KBe2TaO5 (R3m); HSE06 hybrid DFT; theoretical energy gap: 4.83 eV
chalcopyrite CuGaSe2 (I-42d); DD-r2SCANH with spin-orbit coupling; theoretical energy gap: 1.27 eV [expt.: band gap 1.68 eV (chalcopyrite, 300 K)]
RuPoBr₆ (C2); r2SCAN+rVV10; theoretical energy gap: 0.96 eV
YCoGe (P4/nmm); r2SCAN meta-GGA; theoretical energy gap: 0.00 eV [expt.: YCoGe (Pnma): band gap 0 eV (a metal, no gap)]
V₄CrRh (Pmma); r2SCAN meta-GGA; theoretical energy gap: 0.00 eV
BeCN₂ (R3̄m); HSE06 hybrid DFT; theoretical energy gap: 4.80 eV
GaRhF₆ (Imma); r2SCAN meta-GGA; theoretical energy gap: 1.70 eV
CuMn₂O₃ (Cm); HSE06 hybrid DFT; theoretical energy gap: 2.11 eV
delafossite-type CuTaN₂; B3LYP; theoretical energy gap: 2.01 eV [expt.: band gap 1.5 eV (delafossite, powder, diffuse reflectance)]
In₂Ti₂O₇ (C2/m); HSE06 hybrid DFT; theoretical energy gap: 4.86 eV
Ca2Al2O5 (Ima2); HSE06 hybrid DFT; theoretical energy gap: 5.31 eV
Sc3Mn2Si3 (Cmcm); r2SCAN meta-GGA; theoretical energy gap: 0.00 eV